C14 Laves phase Fe$_{2}$Nb [P6$_{3}$/mmc, no. 194]; PET-OMat-S (machine-learned potential); volume 13 Å³ per atom
Ga$_{2}$PSb [P$\bar{4}$m2, no. 115]; MACE-MPA-0 (machine-learned potential); volume 25 Å³ per atom
HgAsNI$_{2}$ [Amm2, no. 38]; rev-vdW-DF2; volume 32 Å³ per atom
Ti$_{2}$S$_{3}$Se [P3m1, no. 156]; DFT-PBE (remark: doubtful); density of states within about 0.2 eV of the Fermi level 0.202 states/eV per atom
nevskite (bismuth monoselenide), (0001) biaxial strain, ε = -0.5%; GFN1-xTB (tight binding); volume 27 Å³ per atom [experimental value: unstrained BiSe (Fm-3m): volume 26.87 Å³/atom (diffraction)]
GaCuSSe [Cc, no. 9], (100) biaxial strain, ε = -1.2%; DFT-PBE; mean electron mass 0.07 electron masses
AlNi$_{4}$Ti [F$\bar{4}$3m, no. 216], (001) biaxial strain, ε = -2.4%; MEAM (force field); energy relative to the unstrained cell 10.59 meV/atom; mean in-plane stress, positive in tension -5.987 GPa
Mg2Ni2Ta2O9 [P-3c1]; PBE+U; volume 11 Å³ per atom
MgBaLi$_{4}$Si$_{2}$ [Pmm2, no. 25]; MACE-MPA-0 (machine-learned potential) (remark: doubtful: it relaxed to a cell whose proportions differ from the given one's by over 8%); volume 21 Å³ per atom
CdI2-type ferrous chloride; rev-vdW-DF2; volume 20 Å³ per atom [experimental value: FeCl2 (R-3m): volume 21.91 Å³/atom (diffraction)]
lead(II) oxide (PbO), atomically thin sheet, strained +1% along both in-plane axes; DFT (LDA); energy relative to the unstrained cell 0.950 meV/atom
GaAlAs$_{2}$ [Cc, no. 9]; DFT-PBEsol; energy relative to the P3m1 order 0.417 meV/atom
SnWS$_{2}$Te$_{2}$ [Imm2, no. 44]; DFT-PBEsol; density 6.237 g/cm³; mean distance to the nearest neighbour 2.553 Å; lattice constant a 7.019 Å; lattice constant b 8.298 Å; lattice constant c 11.37 Å; mean distance from the W site to its 3 nearest neighbours 2.353 Å
Hf2ZrMoN4 [Pmm2]; DFT-PBEsol; density of states within about 0.2 eV of the Fermi level 0.354 states/eV per atom
Mn2Co4GeSb [R-3m]; DFT-PBE; density of states within about 0.2 eV of the Fermi level 0.356 states/eV per atom; spin polarisation near the Fermi level 36.14 %; largest spin moment on one atom 3.100 μB
rutile titanium dioxide, (001) biaxial strain, ε = -2%; DFT-PBEsol; lattice constant a 4.506 Å; lattice constant c 2.989 Å; density 4.370 g/cm³; mean distance to the nearest neighbour 1.937 Å; shortest distance from O to its first shell of neighbours 1.937 Å; longest distance from O to its first shell of neighbours 1.948 Å [experimental value: unstrained TiO2 (rutile, P42/mnm): a = 4.593, c = 2.961 Å, density 4.2 g/cm³]
zinc-blende GaSb [F-43m]; DFT-r2SCAN; Poisson's ratio (Hill average) 0.246; Vickers hardness (empirical estimate) 4.811 GPa; longitudinal speed of sound in a polycrystal 4.145 km/s; transverse speed of sound in a polycrystal 2.405 km/s; elastic Debye temperature 259.0 K [experimental value: Poisson's ratio 0.3 (sphalerite), microindentation hardness 4.48 GPa, longitudinal speed of sound 4.3 km/s, transverse speed of sound 2.52 km/s, Debye temperature 266 K (zincblende, 300 K)]
CoFe$_{2}$Mn [Pmmm, no. 47], [100] axis strained uniaxially by -1.5%; MEAM (force field); energy relative to the unstrained cell 0.806 meV/atom; uniaxial stress, positive in tension -1.515 GPa
PbSnGe$_{2}$Si$_{16}$ [Pm, no. 6], (001) biaxial strain, ε = +1.5%; DFT-PBE; longest distance from Ge to its first shell of neighbours 2.458 Å; strain normal to the (001) plane -0.555 %
olivine lithium manganese phosphate, [001] axis strained uniaxially by -3%; DFT-PBEsol (remark: not the ground state); volume 10 Å³ per atom [experimental value: unstrained LiMnPO4 (Pnma): volume 10.81 Å³/atom (diffraction)]
WTaTe$_{4}$, atomically thin sheet, strained -1% along both in-plane axes; LDA+SOC; work function 5.0 eV
CuAu-ordered Ga$_{2}$AsP [P$\bar{4}$m2, no. 115], (001) biaxial strain, ε = +2%; DFT-PBE; strain normal to the (001) plane -1.685 %
YScAlN3 [I4mm]; DFT (LDA); energy of formation -1.8 eV per atom
Mo$_{3}$Nb [Cmmm, no. 65], [010] axis strained uniaxially by +2%; optB88-vdW; density of states within about 0.2 eV of the Fermi level 0.535 states/eV per atom; mean Fermi velocity 7.051 10⁵ m/s; energy relative to the unstrained cell 4.767 meV/atom; uniaxial stress, positive in tension 4.700 GPa